DFT results

Q: What does MS-B86bl give for ScInN2 (P3m1) (-3% uniaxial strain along [1-100])?
A: The average volume per atom is 15.2 Å³/atom.

Q: What does MEAM (force field) give for L10 CoPt (P4/mmm) (+1.2% uniaxial strain along [110])?
A: The average volume per atom is 13.5 Å³/atom.
Measurements on unstrained CoPt (P4/mmm) find a volume of 13.34 Å³/atom (diffraction).

Q: What does TPSS give for Hf2WSb (P4/mmm)?
A: The average volume per atom is 19.7 Å³/atom.

Task: estimate the DFT-PBEsol result for NbV3W2 (P3m1).
Answer: average volume per atom 14.6 Å³/atom

Q: What does r²SCAN+D4 give for MgCd2BeTe4 (Pm)?
A: The average volume per atom is 31.1 Å³/atom.

Task: estimate the rVV10 result for Bi2AsP5S12 (Pm).
Answer: average volume per atom 22.8 Å³/atom

Task: estimate the DFT (r2SCAN) result for Mg2ZnSi (Amm2).
Answer: average volume per atom 18.7 Å³/atom

Q: What does PBEsol+U give for CdPb3Se3Te (R3m)?
A: The average volume per atom is 30.7 Å³/atom.

Task: estimate the DFT-PBEsol result for MnAl2 (P4/mmm).
Answer: average volume per atom 15.6 Å³/atom

Task: estimate the r²SCAN+SOC result for RbCd5 (P6/mmm).
Answer: average volume per atom 27.3 Å³/atom

Task: estimate the DFT-PBEsol result for CuAl (P6/mmm).
Answer: average volume per atom 14.8 Å³/atom
In the lab, CuAl (C2/m) shows a volume of 14.03 Å³/atom (diffraction).

Q: What does optB88-vdW give for TaMo5 (Cmmm)?
A: The average volume per atom is 16.3 Å³/atom.

Q: What does DFT-PBEsol give for Pd2Al (Cmc2_1)?
A: The average volume per atom is 14.7 Å³/atom.

Task: estimate the MS-PBEl result for TaNb5Ir2 (I4/mmm).
Answer: average volume per atom 16.9 Å³/atom

Q: What does SevenNet-l3i5 (machine-learned potential) give for Sr2OsGa (R3m)?
A: The average volume per atom is 34.9 Å³/atom.

Q: What does r²SCAN+rVV10 give for SnSSe (P2_1/m)?
A: The average volume per atom is 24.8 Å³/atom.

Task: estimate the DFT-PBEsol result for Ba2SrNa (P4mm).
Answer: average volume per atom 52.4 Å³/atom

Q: What does DFT-PBEsol give for ordered Ta0.5Nb0.5Mo4 (Cmmm) (+2% (001) biaxial strain)?
A: The average volume per atom is 16.1 Å³/atom.

Task: estimate the MACE-MPA-0+D3(BJ) (machine-learned potential) result for Mg2Cd5Te7 (R3m).
Answer: average volume per atom 34.5 Å³/atom

Q: What does optB88-vdW give for Mg2Y3Ag (P4/mmm)?
A: The average volume per atom is 25.6 Å³/atom.

Task: estimate the PET-OMAD-S (machine-learned potential) result for Pt2InZn (Pmmm).
Answer: average volume per atom 15.6 Å³/atom

Q: What does DFT-PBEsol give for Ga5AlAs4Sb2 (Pmm2)?
A: The average volume per atom is 24.6 Å³/atom.

Q: What does DFT-PBEsol give for LuZnPO (R-3m)?
A: The average volume per atom is 15.4 Å³/atom.

Q: What does DFT (r2SCAN) give for Pd2Mg3 (P-3m1)?
A: The average volume per atom is 18.7 Å³/atom.